GaCu2Ag [P4/mmm] (in the RhCu2Ga lattice) was studied in DFT (LDA) (remark: doubtful: differences from other cells or methods may come from unequal k-meshes, smearings or other settings; without LO-TO splitting), where its ω_max(Γ) equals 277 cm-1.

Within r2SCAN+D3(BJ), HfS3 [P2_1/m] (+3% [100] uniaxial strain) (remark: without LO-TO splitting) is found to have an ω_max(Γ) of 536 cm-1. As measured, unstrained HfS3 (monoclinic P2_1/m, P21/m) has a highest zone-centre phonon of 524 cm⁻¹ (single crystal, 300 K, Raman).

Within PET-OMat-S (machine-learned potential), Mn2MgSe2Te [Imm2] (remark: not the ground state; without LO-TO splitting) is found to have an ω_max(Γ) of 258 cm-1.

Within DFT-r2SCAN, Al3Co [Cmcm] (remark: without LO-TO splitting) is found to have an ω_max(Γ) of 437 cm-1.

Within DFT (LDA), GaInPAs [R3m] (-4.5% biaxial strain parallel to (0001)) (remark: without LO-TO splitting) is found to have an ω_max(Γ) of 381 cm-1.

Within DFT-PBEsol, V2Fe [P-3m1] (at 5 GPa) (remark: without LO-TO splitting) is found to have an ω_max(Γ) of 327 cm-1.

Within DFT-HSE06, zinc-blende CdSe [F-43m] (+1.5% uniaxial strain along [110]) (remark: without LO-TO splitting) is found to have an ω_max(Γ) of 162 cm-1. Experiment gives unstrained CdSe (zincblende, F-43m) a zone-centre TO phonon of 169 cm⁻¹ (300 K).

GaMnGe [P4/nmm] (-2.4% [100] uniaxial strain) was studied in DFT-PBEsol (remark: without LO-TO splitting), where its ω_max(Γ) equals 282 cm-1.

CdCu2GeS2Se2 [Fmm2] (ε_biax = -3.6% in the (001) plane, all other strains zero) was studied in DFT-HSE06 (remark: without LO-TO splitting), where its ω_max(Γ) equals 395 cm-1.

Within MACE-MPA-0 (machine-learned potential), PtCuPd4Fe2 [Cmmm] (pressure: 16 GPa) (remark: without LO-TO splitting) is found to have an ω_max(Γ) of 278 cm-1.

Within DFT-PBEsol, Nb5Hf [C2/m] (remark: without LO-TO splitting) is found to have an ω_max(Γ) of 189 cm-1.

Within vdW-DF-cx, rock-salt PbSe [Fm-3m] (+1% biaxial strain parallel to (110)) (remark: without LO-TO splitting) is found to have an ω_max(Γ) of 62 cm-1. In the lab, unstrained PbSe (rock-salt, Fm-3m) shows a zone-centre TO phonon of 5.5 meV.

Within DFT-PBEsol, RbTaAs2 [I-42d] (remark: without LO-TO splitting) is found to have an ω_max(Γ) of 305 cm-1.

SnNaH [P2_1/m] was studied in PET-MAD-S 1.6 (machine-learned potential) (remark: without LO-TO splitting), where its ω_max(Γ) equals 1418 cm-1.

Ca2AsPS6 [R3] (-0.5% biaxial strain parallel to (0001)) was studied in MACE-MPA-0+D3(BJ) (machine-learned potential) (remark: without LO-TO splitting), where its ω_max(Γ) equals 518 cm-1.

Within DFT-PBEsol, beta-Si3N4 [P6_3/m] (-1.5% [11-20] uniaxial strain) (remark: without LO-TO splitting) is found to have an ω_max(Γ) of 1047 cm-1. Experimentally, unstrained Si3N4 (P63/m) has a highest zone-centre phonon of 1047 cm⁻¹ (Raman).

Within DFT-PBEsol, CuAgLaCa [F-43m] (remark: without LO-TO splitting) is found to have an ω_max(Γ) of 173 cm-1.

Within rVV10, HfZrTiSe6 [P3m1] (remark: without LO-TO splitting) is found to have an ω_max(Γ) of 257 cm-1.

SnSiC [P-3m1] (+1.5% [1-100] uniaxial strain) was studied in DFT-r2SCAN (remark: without LO-TO splitting), where its ω_max(Γ) equals 821 cm-1.

Within HSE06+D3(BJ), In4Se3S [R3m] (remark: without LO-TO splitting) is found to have an ω_max(Γ) of 277 cm-1.

Within MACE-MPA-0 (machine-learned potential), Gd2Rh6BC [Fm-3m] (remark: without LO-TO splitting) is found to have an ω_max(Γ) of 527 cm-1.

Within DFT-r2SCAN, InZn3AgS5 [P1] (remark: without LO-TO splitting) is found to have an ω_max(Γ) of 346 cm-1.

shirokshinite (Mg2NaKSi4O10F2) (-1.5% [100] uniaxial strain) was studied in DFT-PBEsol (remark: without LO-TO splitting), where its ω_max(Γ) equals 1122 cm-1.

Within r2SCAN+D3(BJ), Sn3SeS5 [R3] (remark: without LO-TO splitting) is found to have an ω_max(Γ) of 336 cm-1.